{"formula": "cementite-type Cr3C", "xc": "DFT-PBEsol", "cell volume per atom [Å^3/atom]": 9.4}
{"formula": "chalcopyrite copper indium disulfide", "sg": "I-42d", "observed": "volume = 21.22 Å³/atom (diffraction)", "xc": "DFT-r2SCAN", "cell volume per atom [Å^3/atom]": 21.2}
{"formula": "Hg1 Mg1 P4 Si2", "sg": "I-4", "xc": "r²SCANh", "cell volume per atom [Å^3/atom]": 20.9}
{"formula": "half-Heusler ZrCoSb", "xc": "DFT-r2SCAN", "cell volume per atom [Å^3/atom]": 18.6}